PBE+D3(BJ) run on SnPtS4 (C2/m, no. 12), -1% biaxial strain in the (100) plane finished: volume per atom = 20.3 Å3/atom
GGA-PBEsol run on zinc pyroarsenate (C2/m, no. 12) finished: electron effective mass = 0.28 m0
HSE run on InB3As4 (P-43m, no. 215) finished: calculated smallest direct gap = 0.651 eV
r²SCAN run on HfTi3Si4 (Pm, no. 6), -1.5% biaxial strain in the (001) plane finished: volume per atom = 15.1 Å3/atom
GGA-PBE run on lithium gallate (Imma, no. 74) (remark: doubtful: it includes the strain energy of another functional's geometry) finished: formation energy per atom = -1.83 eV per atom
GGA-PBE run on Ta2Ni3Ge (P6_3/mmc, no. 194) finished: volume per atom = 13.4 Å3/atom
GGA-PBE run on RuFe (Cmmm, no. 65) finished: a-axis lattice constant = 2.854 Å, b = 4.375 Å, c lattice constant = 4.231 Å, density ρ = 9.863 g/cc, mean nearest-neighbour (NN) spacing = 2.552 Å, shortest Fe–neighbor distance in the first coordination shell = 2.552 Å
GGA-PBEsol run on EuAlGe (P-6m2) (remark: without LO-TO splitting) finished: maximum zone-center phonon frequency (no LO-TO splitting) = 368 cm⁻¹
PBE0@PBE run on ZnLa2P2Te (P-6m2), +1.5% biaxial strain in the (0001) plane finished: calculated smallest direct gap = 3.202 eV
GFN1-xTB (tight binding) run on PtNi7Si8 (Cm, no. 8), -1.5% uniaxial strain along [010] (remark: doubtful: it relaxed to a cell whose proportions differ from the given one's by over 8%) finished: E_strain = 0.320 meV atom⁻¹, axial stress under uniaxial loading (tensile positive) = -0.807 GPa
GGA-PBE run on Sr2SbTaO6 (P4/mmm, no. 123) finished: density ρ = 6.435 g/cc, mean nearest-neighbour (NN) spacing = 2.220 Å, a-axis lattice constant = 4.186 Å, c lattice constant = 8.453 Å, mean bond length between the Sb site and its 6 nearest neighbours = 2.154 Å
PET-MAD-S 1.6 (machine-learned potential) run on TaVSe5 (Cmmm, no. 65) finished: lowest zone-centre optic mode frequency (negative when imaginary) = -128.4 cm⁻¹
GGA-PBEsol run on CoPd (R-3m, no. 166) finished: magnetization M = 1.09 μB/atom [observed: CoPd (Fm-3m): saturation moment per atom 1.16 μB (extrapolated to 0 K and infinite field, magnetic induction)]
rev-vdW-DF2 run on PtGeO2 (P4mm) (remark: doubtful) finished: hole effective mass mh* harmonically averaged over directions = 1.575 m0
LDA run on HfSi2O6 (C222, no. 21) finished: density ρ = 3.639 g/cc, mean nearest-neighbour (NN) spacing = 1.653 Å, a-axis lattice constant = 5.171 Å, b = 9.783 Å, c lattice constant = 5.966 Å, mean bond length between the Hf site and its 4 nearest neighbours = 1.920 Å
GGA-PBE run on PbSi5C5Sn (P3m1, no. 156), on the lattice of GeSi5C5Sn finished: D(E) averaged from about 0.4 eV below to about 0.4 eV above EF = 0.196 states/eV per atom
GLLB-SC run on willemite-II silicon nitride, -3% biaxial strain in the (110) plane (remark: doubtful) finished: electron effective mass = 0.62 m0 [observed: Si3N4 (amorphous): electron mass 0.5 m_e (film, approximate value)]
rigid-ion Morse (force field) run on SnGe2SiO8 (C2, no. 5) finished: bulk modulus B0 = 8 GPa
MACE-MPA-0 (machine-learned potential) run on TiTaSiGe (Pmmm, no. 47), -1% biaxial strain in the (001) plane finished: volume per atom = 15.8 Å3/atom
PET-OMat-S (machine-learned potential) run on aluminum phosphate (P3_121, no. 152), at 15 GPa finished: volume per atom = 10.4 Å3/atom [observed: AlPO4 (P-43n) at ambient pressure: volume 20.21 Å³/atom (20 K, diffraction)]
GFN1-xTB (tight binding) run on ZrSi5N8 (I-4), +0.75% biaxial strain in the (001) plane (remark: doubtful) finished: hole effective mass mh* harmonically averaged over directions = 3.209 m0
r²SCAN run on TaMnB2 (Amm2, no. 38), -0.75% biaxial strain in the (010) plane finished: magnetization M = 0.55 μB/atom
MACE-MPA-0 (machine-learned potential) run on Ti3MoCN3 (Amm2), -3% biaxial strain in the (001) plane finished: E_strain = 39.42 meV atom⁻¹, average in-plane stress (tensile positive) = -23.84 GPa
GGA-PBEsol run on B2NP (R3m, no. 160), +0.8% uniaxial strain along [0001] finished: volume per atom = 8.8 Å3/atom
r²SCAN run on La2ScTaO7 (Cmmm), on the lattice of La2LuTaO7 finished: calculated smallest direct gap = 3.181 eV
GGA-PBEsol run on Ge3Si (R3m, no. 160), -1.2% biaxial strain in the (11-20) plane (remark: without LO-TO splitting) finished: maximum zone-center phonon frequency (no LO-TO splitting) = 405 cm⁻¹
GGA-PBE run on TaNbSb2 (Imm2, no. 44) finished: formation energy per atom = 0.01 eV per atom
MACE-MPA-0 (machine-learned potential) run on SRO (I4/mcm, no. 140), +1.6% biaxial strain in the (001) plane finished: volume per atom = 12.7 Å3/atom [observed: unstrained SrRuO3 (Pnma): volume 12.08 Å³/atom (diffraction)]
GGA-PBEsol run on Bi2SbAsSe3Te3, sheet finished: electron effective mass = 0.10 m0
GGA-PBEsol run on AuAg2CuIn12 (Pmm2, no. 25), at 0.5 GPa finished: D(E) averaged from about 0.4 eV below to about 0.4 eV above EF = 0.347 states/eV per atom
HSE06@PBE run on gold(I) sulfide (Pn-3m, no. 224) finished: calculated bandgap = 2.57 eV
GGA-PBE run on Pb4TeSe3 (Pm-3m, no. 221), -1.2% uniaxial strain along [111] finished: volume per atom = 31.7 Å3/atom